Calculated properties

1. Zr2GeTe (P63/mmc), spin-orbit: if heavy: the Boltzmann equation for a metal (r2SCAN, scaled by Ziman's formula, with PBEsol's spin-orbit correction) electrical resistivity due to phonon scattering at 77 K in the Ziman approximation, using r2SCAN with any correction for spin-orbit interaction 4.98 μΩ cm
2. PdGe2 (Pnnm): r2SCAN+rVV10 bulk elastic modulus 118 GPa
3. Al3GaO6 (R-3): HSE06 hybrid DFT calculated direct gap Eg^dir 6.94 eV, calculated Eg^SOC 6.89 eV [lab value: Al3GaO6 (alloy, R-3c): band gap 7.88 eV (film, XPS energy-loss onset)]
4. Pt4SeS3 (P-4m2): r2SCAN+rVV10 calculated density 10.36 g cm⁻³, energy above the convex hull of competing phases 22 meV atom⁻¹, E_coh 5.01 eV/atom
5. Co2Y2I (P63/mmc): r2SCAN meta-GGA cell volume per atom 23 Å3/atom
6. BeHg2Te3 (Cmc21): the Wannier-Mott model (on r2SCAN's masses and permittivity) (remark: by the Wannier-Mott model) calculated exciton binding energy Eb accounted for in the optical band gap 0.01 eV
7. thiospinel Sc2MnS4 (100) surface: r2SCAN meta-GGA IP 6.0 eV
8. Cu8As (411) surface (I4/mmm): r2SCAN meta-GGA surface energy γ 1.3 J/m²
9. PdNdKO3 (C2/m): HSE06 hybrid DFT (remark: 4f levels left out) calculated energy gap 2.3 eV
10. Ta3VRu2 (Cmmm): r2SCAN meta-GGA cell volume per atom 16 Å3/atom
11. ThCa6O8 (Fm-3m): Boltzmann equation in r2SCAN proportion of κL due to wave-like phonon tunnelling at room temperature (Boltzmann equation, r2SCAN) 7.87 %, ratio of κL in the most conductive direction to that in the least conductive at room temperature (Boltzmann transport, r²SCAN) 1.00, worst-direction phonon thermal conductivity kph at room temperature (Boltzmann transport, r2SCAN) 4.68 W m⁻¹ K⁻¹, mean relative phonon linewidth at room temperature (BTE, r2SCAN) 3.28 %, orientation-averaged phonon thermal conductivity at room temperature from r²SCAN Boltzmann transport calculations 4.68 W m⁻¹ K⁻¹, direction-averaged κL (r2SCAN, 300 K, 20 nm grains) 2.04 W m⁻¹ K⁻¹
12. rock-salt MgSe (Fm-3m): r2SCAN+rVV10 calculated density 4.23 g cm⁻³, energy above the convex hull of competing phases -720 meV atom⁻¹, E_coh 3.73 eV/atom [lab value: density 4.21 g/cm³ (rock salt); MgSe (phase not stated): cohesive energy 662 kJ/mol (heats of formation)]
13. Cs2PaF6 (P-3m1): r2SCAN+rVV10 shear modulus 13 GPa, Young's modulus 33 GPa
14. Cu4KAs2 (R-3m): r2SCAN meta-GGA current spin polarisation (positive for majority spin) 0.00 %, lowest plasma frequency ωp along any direction 0.43 eV, ωp (maximum over directions) 4.82 eV, resistivity scaling figure of merit ρ0 × λ 21.1 10⁻¹⁶ Ω m², product of bulk resistivity and mean free path along the most favourable axis 14.2 10⁻¹⁶ Ω m², rms group velocity of electrons at the Fermi energy 6.14 10⁵ m/s
15. CdHg2TeSe2 (I-4m2): r2SCAN+rVV10 magnetic moment per atom 0.0 μB per atom
16. double perovskite MoMnBa2O6: r2SCAN+U (remark: without scattering by spins) a-axis lattice thermal conductivity κ_lat at room temperature (r2SCAN+U, phonon BTE) 3.65 W m⁻¹ K⁻¹, lattice thermal conductivity along the b axis at room temperature (BTE, r2SCAN+U) 3.65 W m⁻¹ K⁻¹, c-axis lattice thermal conductivity at room temperature from the Boltzmann transport equation with r2SCAN+U 3.65 W m⁻¹ K⁻¹, maximum directional κL at room temperature from the r2SCAN+U phonon Boltzmann transport equation 3.65 W m⁻¹ K⁻¹, average κL at room temperature without isotope scattering (r2SCAN+U, phonon BTE) 3.67 W m⁻¹ K⁻¹
17. Cu3Mg2Ge (P63/mmc): r2SCAN, from the optical spectrum conduction-electron plasma energy 5.30 eV
18. Ca3Al3NbSi2O14 (P321): r2SCAN meta-GGA r2SCAN-BTE κl ∥ a at room temperature 1.69 W m⁻¹ K⁻¹, phonon thermal conductivity along b at room temperature from r²SCAN Boltzmann transport calculations 1.69 W m⁻¹ K⁻¹, κL along c at room temperature (r2SCAN-BTE) 2.10 W m⁻¹ K⁻¹, Λ50 at room temperature (phonon BTE, r2SCAN) 1.6 nm, isotopically pure average lattice thermal conductivity at room temperature (r2SCAN, BTE) 1.85 W m⁻¹ K⁻¹, 4-phonon to total scattering rate ratio for heat-carrying modes (phonon BTE, r2SCAN, 300 K) 19.0 %
19. HfZr2Ir3 (Immm): r2SCAN meta-GGA formation energy per atom -1.0 eV/atom
20. Al2ScYC2O2 (R-3m): DD-r2SCANH with spin-orbit coupling DD-r2SCANH minimum direct gap minus fundamental gap 1.24 eV
21. PtTe (R-3m), spin-orbit: if heavy: Eliashberg theory (on r2SCAN's linear response, with PBEsol's spin-orbit correction) r2SCAN superconducting coherence length in the clean limit, including any spin-orbit correction 3082 nm, λep⟨(ħω)²⟩ in r²SCAN, including any correction for spin–orbit coupling 65 meV²
22. Al2AgLi2 (R-3m): r2SCAN, for the best-conducting or the mean polarisation (remark: above a zero of ε1 at 1.41 eV that is too damped to count) first plasmon energy Ep (best-conducting or mean polarisation) 13.92 eV
23. CuZr4P (332) surface (P4/mcc): r2SCAN meta-GGA work function φ 3.8 eV
24. AuPS4 (P-1): r2SCAN meta-GGA calculated Kane energy at the minimum direct band gap 0.02 eV
25. C14 Laves phase NbFe2 (P63/mmc): r2SCAN meta-GGA bulk elastic modulus 174 GPa
26. TiAl3-type Ga3Hf: r2SCAN meta-GGA electron-phonon resistivity at 300 K 12 μΩ cm
27. chalcopyrite CdSiAs2: r2SCAN meta-GGA clamped-ion permittivity ε∞ computed with the r2SCAN functional 11.38 [lab value: electronic permittivity 11.6 (in the basal plane)]
28. MgCdSe2 (I-42d), temperature: 300: r2SCAN meta-GGA lattice contribution to the thermal conductivity at room temperature, maximized over direction (Boltzmann equation, r2SCAN functional) 5.91 W m⁻¹ K⁻¹, isotopically pure average lattice thermal conductivity at room temperature (r2SCAN, BTE) 6.02 W m⁻¹ K⁻¹, 4-phonon to total scattering rate ratio for heat-carrying modes (phonon BTE, r2SCAN, 300 K) 17.5 %, Λ50 at room temperature (phonon BTE, r2SCAN) 139.5 nm, r2SCAN-BTE κl ∥ a at room temperature 5.91 W m⁻¹ K⁻¹, phonon thermal conductivity along b at room temperature from r²SCAN Boltzmann transport calculations 5.91 W m⁻¹ K⁻¹
29. Bi3ScSe6 (P21/m): r2SCAN+rVV10 r2SCAN-BTE κl ∥ a at room temperature 0.51 W m⁻¹ K⁻¹, phonon thermal conductivity along b at room temperature from r²SCAN Boltzmann transport calculations 0.94 W m⁻¹ K⁻¹, κL along c at room temperature (r2SCAN-BTE) 0.40 W m⁻¹ K⁻¹, Λ50 at room temperature (phonon BTE, r2SCAN) 5.6 nm, isotopically pure average lattice thermal conductivity at room temperature (r2SCAN, BTE) 0.63 W m⁻¹ K⁻¹, 4-phonon to total scattering rate ratio for heat-carrying modes (phonon BTE, r2SCAN, 300 K) 10.0 %
30. CuAu-ordered AlGaAs2: r2SCAN+rVV10 r2SCAN-BTE κl ∥ a at room temperature 45.30 W m⁻¹ K⁻¹, phonon thermal conductivity along b at room temperature from r²SCAN Boltzmann transport calculations 45.30 W m⁻¹ K⁻¹, κL along c at room temperature (r2SCAN-BTE) 39.51 W m⁻¹ K⁻¹, Λ50 at room temperature (phonon BTE, r2SCAN) 268.2 nm, isotopically pure average lattice thermal conductivity at room temperature (r2SCAN, BTE) 44.15 W m⁻¹ K⁻¹, 4-phonon to total scattering rate ratio for heat-carrying modes (phonon BTE, r2SCAN, 300 K) 10.3 % [lab value: Al0.5Ga0.5As (alloy, F-43m): thermal conductivity 11 W/(m K) (alloy)]
31. NbTa3S6 (P6322): r2SCAN meta-GGA largest local moment 1.13 μB, spontaneous magnetization 0.00 T, E(lowest non-FM order) − E(FM) -18 meV per magnetic atom
32. CsCl-type MgLa: anisotropic Eliashberg theory in r2SCAN anisotropic Eliashberg Tc (r2SCAN, with any spin-orbit correction) 1.9 K